Crystal & Symmetry & Case & Functional & Remark & Result & experiment \\
\hline
delafossite CuCoO2 & R-3m & at 300 K & r2SCAN+U & - & κ_lat 120 W m-1 K-1; monoisotopic lattice thermal conductivity 120 W m-1 K-1; κL at 100 nm grain size 46 W m-1 K-1; lattice component of thermal diffusivity 40 mm²/s; heat capacity at constant volume (Cv) 2.99 MJ/(m³ K); Cv-weighted anharmonic phonon linewidth as % of frequency 1.1 & - \\
clinopyroxene ZnSiO3 & C2/c & at 300 K & r²SCAN & - & median vg (heat carriers, highest-κ direction) 2.6 km/s; median τph (heat carriers, highest-κ direction) 1.7 ps & - \\
orthorhombic CsSmCdTe3 & Cmcm & - & r2SCAN+rVV10 & without LO-TO splitting & highest Γ-point phonon frequency 166 cm-1 & - \\
AlB2-type TaB2 & - & - & r²SCAN & - & ρ (I ∥ a) at 300 K 12 uOhm cm; ρc(300 K) 12 uOhm cm & resistivity = 14 μΩ cm (298 K, probably sintered sample), resistivity = 14 μΩ cm (295 K, handbook value) \\
trigonal Mg2Ga2S5 & P-3m1 & free holes & HSE06 + SOC & - & Seebeck coefficient (1e+18 cm⁻³ doping, 600 K) 706 μV/K; Seebeck coefficient (1e+19 cm⁻³ doping, 600 K) 508 μV/K; Seebeck coefficient (1e+20 cm⁻³ doping, 600 K) 310 μV/K; Seebeck coefficient (1e+21 cm⁻³ doping, 600 K) 110 μV/K & - \\
rhombohedral Ba6Ni5O15 & R32 & at 300 K & r2SCAN+U & - & κ_lat 2.1 W m-1 K-1; monoisotopic lattice thermal conductivity 2.1 W m-1 K-1; κL at 100 nm grain size 1.6 W m-1 K-1; lattice component of thermal diffusivity 0.88 mm²/s; heat capacity at constant volume (Cv) 2.36 MJ/(m³ K); Cv-weighted anharmonic phonon linewidth as % of frequency 6.6 & - \\
orthorhombic BaGd2S4 & Pnma & at 300 K & r2SCAN+rVV10 & - & phonon frequency below which 50% of the heat is carried 43 cm-1; phonon frequency below which 90% of the heat is carried 101 cm-1 & - \\
Cr3B7O13I & F-43c & at 600 K & r2SCAN+U & - & cubic force at classical thermal amplitudes (% of harmonic) 14; percentage contribution of four-phonon processes to the scattering of heat-carrying phonons 11; off-diagonal contribution to lattice thermal conductivity in percent 40 & - \\
monoclinic MgCd2Te3 & Cc & free holes & HSE06 + SOC & - & Seebeck coefficient (1e+18 cm⁻³ doping, 600 K) 586 μV/K; Seebeck coefficient (1e+19 cm⁻³ doping, 600 K) 389 μV/K; Seebeck coefficient (1e+20 cm⁻³ doping, 600 K) 201 μV/K; Seebeck coefficient (1e+21 cm⁻³ doping, 600 K) 66 μV/K & - \\
HgCd4S5 & R3m & - & r2SCAN and r2SCAN+rVV10 & signs depend on the cell's orientation & electronic part of the linear electro-optic coefficient r22 2.76 pm/V; electronic part of the linear electro-optic coefficient r33 -2.89 pm/V; electronic part of the linear electro-optic coefficient r13 1.52 pm/V; electronic part of the linear electro-optic coefficient r51 1.58 pm/V & - \\
rhombohedral Ag8OF6 & R-3 & - & r²SCAN & - & formation energy -0.94 eV/atom & - \\
Ba3CuTa2O9 & C2/m & - & r²SCAN & has imaginary modes; without LO-TO splitting & highest Γ-point phonon frequency 815 cm-1 & - \\
Heusler Co2MnGa & Fm-3m & - & PBEsol & - & majority-spin plasma energy 1.9 eV; density of states at the Fermi energy in the majority spin channel 0.40 per eV per atom; EPC constant λ (majority spin) 0.21; majority-spin transport electron-phonon coupling constant 0.25; minority-spin plasma energy 1.0 eV; minority-spin density of states at the Fermi level 0.054 per eV per atom & - \\
half-Heusler ScPdBi & - & free holes & r2SCAN + SOC & The undoped crystal's own electrons and holes change the coefficient by 10 μV/K or more up to 10¹⁹ per cm³ at 300 K, up to 10²⁰ at 600 K and up to 10²⁰ at 900 K, and the second set's often at heavier doping and lower temperature too. Those values hang on the gap, and on giving electrons and holes the same relaxation time. HSE06 gives these bands a gap of 0.24 eV & Seebeck coefficient (1e+18 cm⁻³ doping, 600 K) 28 μV/K; Seebeck coefficient (1e+19 cm⁻³ doping, 600 K) 73 μV/K; Seebeck coefficient (1e+20 cm⁻³ doping, 600 K) 153 μV/K; Seebeck coefficient (1e+21 cm⁻³ doping, 600 K) 52 μV/K & - \\
orthorhombic Sr2AuN & Cmcm & - & r²SCAN & may be too low, without LO-TO splitting & max. phonon frequency 413 cm-1 & - \\
monoclinic Mn5C2 & C2/c & - & r²SCAN & - & max. phonon frequency 611 cm-1; arithmetic mean of the phonon frequencies 289 cm-1; equivalent Debye temperature for the first phonon frequency moment 554 K; largest frequency gap in the phonon band structure 68 cm-1; energy of zero-point lattice vibrations 53.7 meV/atom; constant-volume specific heat capacity at 298 K 0.489 kJ/(kg K) & - \\